First-principles data

Task: estimate the DFT (PBEsol) result for the (010) facet of HZO (HfZrO4) (Pc) (15.1-Å-thick slab).
Answer: theoretical smallest direct gap 3.543 eV

Task: estimate the PET-OMat-S (machine-learned potential) result for the (10-10) facet of iron palladium (FePd) (P6_3/mmc) (9.2-Å-thick slab).
Answer: surface energy 1.53 J/m2

Q: What does DFT (PBEsol) give for In substituting for Cd (site 1 of 4) in Cd4SeTe3 (R3m) (25% In)?
A: The lattice constant a is 4.579 Å, the lattice constant c is 45.16 Å, the mean distance from the doped site to its 4 nearest neighbours is 2.852 Å and the change in volume per atom is 4.587 %.

Task: estimate the DFT (PBEsol) result for a (110) film of AlN (about 11 Å thick).
Answer: theoretical smallest direct gap 2.649 eV

Q: What does RPBE give for Bi1 Pb1(001) surface (Fm-3m) (12.8-Å-thick slab) (remark: doubtful: it includes the strain energy of another functional's geometry)?
A: The surface energy is -0.07 J/m2.

Q: What does DFT (PBEsol) give for CdI2-type hafnium diselenide (remark: doubtful: the gap is so narrow that the bands may be inverted)?
A: The hole mass (harmonic mean over directions) is 0.263 m_e.

Q: What does DFT (PBEsol) give for the (11-20) surface of HgZnSe2 (P3m1) (8.3 Å film)?
A: The ionization potential is 5.64 eV.

Q: What does DFT (PBEsol) give for antifluorite Rb2O (Fm-3m)?
A: The volume is 25.1 Å³/atom.
As measured, it has a volume of 25.52 Å³/atom (diffraction).